Computed values

crystal; space group; case; experiment; theory; remark; result
SiGe3; P-4m2; Si-site Bi (BiSi), site fraction 1/8; -; GGA-PBEsol; -; "unit-cell edge length a 4.011 Å; c 5.655 Å; ⟨dNN⟩ (dopant site, 4-fold coordination) 2.716 Å; volumetric strain based on volume per atom 3.381 %"
MgCd2SeTe2; P3m1; (11-20) surface, 4.5 Å film; -; PBEsol+D3; doubtful: it includes the strain energy of another functional's geometry; surface energy σ 0.46 J m⁻²
bcc elemental tantalum; -; (001) face, 13.1 Å slab; work function = 4.15 eV (single crystal, (001) face); GGA-PBEsol; -; workfunction 3.93 eV
SnGeTe2; Cm; (010) face, 12.9 Å slab; -; HSE06@PBE; -; calculated smallest valence-to-conduction band gap at the same k-point 1.084 eV
NaNCO; R3m; (11-20) face, 6.9 Å slab; -; HSE06@PBE; -; electron affinity χ 1.25 eV
Sn3PbSe4; Pm-3m; -; -; DFT-LDA; doubtful: it includes the strain energy of another functional's geometry; PbSe–SnSe mixing energy (Fm-3m endmembers as reference) 2.371 meV/atom
MoSi; P213; -; -; SCAN; -; mean density of states in a window of roughly ±0.4 eV centred on EF 0.600 states/eV per atom
TiZrCN; P4/mmm; -; -; SevenNet-0 (machine-learned potential); -; average volume per atom 11.5 Å^3/atom
GeSb2SeTe3; R3m; free-standing 2D crystal, number of layers: 2; -; HSE06 hybrid DFT; doubtful; electron affinity χ 5.22 eV
α-dititanium trioxide; -; -; -; GGA-PBEsol; doubtful; mean density of states in a window of roughly ±0.2 eV centred on EF 0.426 states/eV per atom
AlPO4; P21; (001) surface, 9.0 Å film; -; GGA-PBE; -; "average nearest-neighbor distance 1.578 Å; min. internuclear distance 1.481 Å"
CoNiGeSi; Pmc21; (010) face, 11.8 Å slab; -; r2SCAN meta-GGA; -; mean density of states in a window of roughly ±0.2 eV centred on EF 0.349 states/eV per atom
cubic BaZrO3; Pm-3m; N substituting for O, 16.7% N; -; GGA-PBE; -; "net spin magnetisation per cell 1 μB; largest on-site spin moment 0.273 μB"
ScIn3N4; Pm; N-site C (CN) (site 3 of 4), 6.25% C-doped; -; HSE06 hybrid DFT; doubtful; calculated width of the largest electronic gap close to EF 0.650 eV
chromium orthoniobate; I-4m2; (100) face, 3.9 Å slab; -; GGA-PBEsol; -; largest on-site spin moment 2.210 μB
2H-germanium; -; (10-10) face, H-capped slab of thickness 6.9 Å; -; GGA-PBE; -; VBM depth below vacuum 4.35 eV
ZnPTe3; C2/m; free-standing 2D crystal, number of layers: 2; -; HSE06 hybrid DFT; -; calculated smallest valence-to-conduction band gap at the same k-point 1.015 eV
LaTaO4; P2/c; (010) surface, 11.3 Å film; -; r2SCAN meta-GGA; -; VBM depth below vacuum 7.03 eV
FeSnAs; Pmn21; (100) face, 6.0 Å slab; -; PET-OMat-S (machine-learned potential); -; surface energy σ 0.93 J m⁻²
2H-SnS2; P-3m1; sheet, 2 layers; SnS2 (P-3m1): band gap = 2.27 eV (monolayer); r2SCAN+D3(BJ); -; calculated energy band gap 1.84 eV
rock salt lanthanum monoselenide; -; -; volume = 27.65 Å³/atom (diffraction); GGA-PBE; -; average volume per atom 28.4 Å^3/atom
GaAl2PAs2; P3m1; (11-20) surface, 5.9 Å film; -; PBE+D3(BJ); -; electron affinity χ 5.01 eV
Ta2NbC3; Immm; -; -; DFT-LDA; -; mean density of states in a window of roughly ±0.2 eV centred on EF 0.319 states/eV per atom
In3NAsSb; Cm; -; -; PET-MAD-S 1.6 (machine-learned potential); -; bulk elastic modulus 62 GPa
CoNi2Si6; I4/mmm; -; -; PW91; doubtful: it includes the strain energy of another functional's geometry; formation energy -0.36 eV per atom
TiNbO4; I-4m2; -; -; GGA-PBE; -; magnetization M 0.11 μB/atom
Al3InGa2Te4S4; Pm; -; -; r2SCAN meta-GGA; -; mean density of states in a window of roughly ±0.4 eV centred on EF 0.128 states/eV per atom
TaNb3Sb4; Pmm2; neutral Nb-on-Ta antisite (NbTa), 32 atoms per supercell; -; GGA-PBEsol; -; "mean radial displacement of the defect's first coordination shell (positive outward) -0.003 Å; largest displacement of a host atom 0.006 Å"
SnGeSeTe; R3m; -; -; GLLB-SC; -; hole effective mass mh* harmonically averaged over directions 0.101 m0
NaCl-type tin antimonide; -; neutral Sn vacancy (VSn), 32 atoms per supercell; -; GGA-PBEsol; -; mean density of states in a window of roughly ±0.4 eV centred on EF 0.519 states/eV per atom
ZrTi3N4; Cmmm; -; -; SevenNet-0 (machine-learned potential); -; average volume per atom 10.4 Å^3/atom
Hf3ZrO8; P21; -; -; DFT-LDA; -; conduction-band effective mass 1.33 m0